YSc2InN4 (space group P2/m) | PET-OMat-S (machine-learned potential) | compression modulus: 173 GPa
trigonal BaSr2O3 (space group P-3m1), ordered P-3m1 structure with 17% unlike-atom pairs | DFT (PBE) (remark: doubtful: it includes the strain energy of another functional's geometry) | energy difference ΔE with respect to the P-3m1 arrangement having 33% dissimilar-atom pairs: -0.367 meV/atom
orthorhombic MnCu7As4 (space group Amm2) | SevenNet-l3i5 (machine-learned potential) | Hill-averaged shear modulus GH: 21.04 GPa | isotropic Young's modulus in the Voigt–Reuss–Hill (VRH) scheme: 58.87 GPa
tetragonal SrMgO2 (space group P4/mmm) | MACE-MPA-0 (machine-learned potential) | Hill-averaged shear modulus GH: 70.18 GPa | isotropic Young's modulus in the Voigt–Reuss–Hill (VRH) scheme: 171.2 GPa | single-crystal elastic constant C11: 188.8 GPa | single-crystal elastic constant C12: 54.54 GPa | single-crystal elastic constant C13: 55.47 GPa | single-crystal elastic constant C33: 209.6 GPa
orthorhombic ordered Sc0.5Al0.5N (space group Pna2_1) | DFT (PBE) | volume: 12 A^3/atom
tetragonal hafnium(IV) selenide (space group I4_1/amd) | SevenNet-l3i5 (machine-learned potential) | lowest optical phonon frequency at Γ (imaginary shown as negative): 22.71 cm⁻¹
tetragonal ordered Cs0.25Rb0.75I0.5Br0.5 (space group I4/mmm) | DFT (PBE) | Hill-averaged shear modulus GH: 5.10 GPa | isotropic Young's modulus in the Voigt–Reuss–Hill (VRH) scheme: 13.06 GPa | single-crystal elastic constant C11: 22.39 GPa | single-crystal elastic constant C12: 3.30 GPa | single-crystal elastic constant C13: 3.52 GPa
cubic ordered AlSb0.25As0.75 (space group P-43m), in the unit cell of Ga4SbAs3 | DFT (PBE) | average nearest-neighbour interatomic distance: 2.530 Å | average of the 4 shortest interatomic distances from the Al site: 2.545 Å
orthorhombic titanium orthosilicate (space group Cmmm) | DFT (PBEsol) | electron band mass: 0.78 m0
tetragonal Ag2HgSiTe4 (space group I-42m) | DFT (PBEsol) (remark: without LO-TO splitting) | ω_max(Γ): 339 cm⁻¹
IrMoSe4, 2D form | DFT (PBE) | ionisation energy: 4.6 eV
CsRbHfI6 (space group F-43m) | DFT (PBEsol) | Hill-averaged shear modulus GH: 5.90 GPa | isotropic Young's modulus in the Voigt–Reuss–Hill (VRH) scheme: 15.07 GPa | single-crystal elastic constant C11: 16.47 GPa | single-crystal elastic constant C12: 8.63 GPa | single-crystal elastic constant C44: 7.76 GPa
monoclinic ordered Hf0.5Zr0.5Se2 (space group Pc), under biaxial strain of +1% in the (010) plane | HSE06@PBE | calculated minimum direct band gap: 1.948 eV
Ba2PbHf3O9 (space group P4/mmm) | MACE-MPA-0 (machine-learned potential) | compression modulus: 166 GPa
Zn3InScO6 (space group R3m) | r2SCAN meta-GGA | calculated minimum direct band gap: 1.716 eV
SiGe (space group P3m1) | DFT (PBE) | calculated electronic band gap: 0.6 eV; vs measured: Si0.5Ge0.5 (alloy, amorphous): optical gap = 1.43 eV (film, hydrogenated a-Si,Ge:H, about 50 at.% Ge, magnetron sputtered, Tauc plot)
cubic gold (space group Fm-3m) | rVV10 | compression modulus: 131 GPa; vs measured: bulk modulus = 169 GPa (298 K)
orthorhombic Tl2ZnFeF7 (space group Imma) | r2SCAN meta-GGA | maximum spin magnetic moment on a single atom: 4.270 μ_B
spinel cadmium gallium oxide | MACE-MPA-0 (machine-learned potential) | enthalpy of formation: -1.8 eV per atom; vs measured: formation enthalpy = -324.1 kcal/mol (298 K)
hexagonal TiMoN2 (space group P-6m2), [1-100] axis strained uniaxially by +2.4% | DFT (PBEsol) | calculated electronic band gap: 0.0 eV
alpha-RhBi2, under biaxial strain of +3% in the (001) plane | r2SCAN meta-GGA | DOS within ~0.4 eV of EF: 0.354 states/eV per atom | strain energy per atom: 24.35 meV/atom | average in-plane stress (σxx + σyy)/2 (tensile > 0): 5.003 GPa
hexagonal MoSSe (space group P-6m2), under biaxial strain of +1% in the (0001) plane | PBE+D3(BJ) | perpendicular strain ε⊥ along the (0001) normal: -0.359 %
tetragonal Zr4CN2 (space group I4/mmm), [110] axis strained uniaxially by +1% | PET-OMat-S (machine-learned potential) | strain energy per atom: 1.113 meV/atom | uniaxial stress (tension positive): 2.467 GPa
tetragonal Co4NiSi10 (space group I4/m), under biaxial strain of -2.25% in the (001) plane | PET-OMat-S (machine-learned potential) | strain energy per atom: 8.517 meV/atom | average in-plane stress (σxx + σyy)/2 (tensile > 0): -4.523 GPa
trigonal ordered In0.5Ga0.5N (space group P3m1), under uniaxial strain of -1.5% in the [11-20] direction, other dimensions fixed | revPBE | calculated minimum direct band gap: 0.394 eV; vs measured: In0.5Ga0.5N (alloy, wurtzite, P63mc): band gap = 1.75 eV (film, 295 K, optical absorption)
monoclinic Mg3CdZn2S6 (space group Pm) | HSE06@PBE | calculated electronic band gap: 3.2 eV
orthorhombic Mn2FeCo3Ni6 (space group Pmm2) | MEAM (force field) | compression modulus: 189 GPa
orthorhombic ordered Ge0.5Si0.5O2 (space group C222_1) | DFT (PBEsol) | lattice parameter along the a axis: 7.065 Å | b lattice parameter: 7.070 Å | c: 7.007 Å | crystal density: 3.126 g/cm3 | average nearest-neighbour interatomic distance: 1.648 Å | minimum first-shell coordination distance d_min of Si: 1.628 Å
tetragonal K2Na2OI2 (space group I4/mmm), shear strain of +3.6% between the [100] and [001] directions | r2SCAN meta-GGA | strain energy per atom: 0.760 meV/atom | shear stress τ: 0.220 GPa
trigonal In2GaN3 (space group P3m1) | r2SCAN meta-GGA | single-crystal elastic constant C33: 305.5 GPa | single-crystal elastic constant C44: 54.13 GPa | VRH Poisson's ratio: 0.314 | Vickers hardness (empirical model): 9.732 GPa | polycrystalline longitudinal sound velocity: 5.975 km/s | isotropic aggregate VS: 3.110 km/s
monoclinic ordered Sc0.25In0.25Al0.5N (space group P2/m) | HSE06 hybrid DFT | calculated minimum direct band gap: 3.180 eV
rock-salt ErSb (space group Fm-3m), +1% biaxial strain in the (111) plane | RPBE | DOS within ~0.2 eV of EF: 4.097 states/eV per atom | average Fermi velocity: 0.637 10⁵ m/s | spin polarization ratio near the Fermi energy: -93.25 % | maximum spin magnetic moment on a single atom: 2.697 μ_B; vs measured: unstrained ErSb (Fm-3m): ordered moment = 7 μB (powder, for Er, neutron diffraction)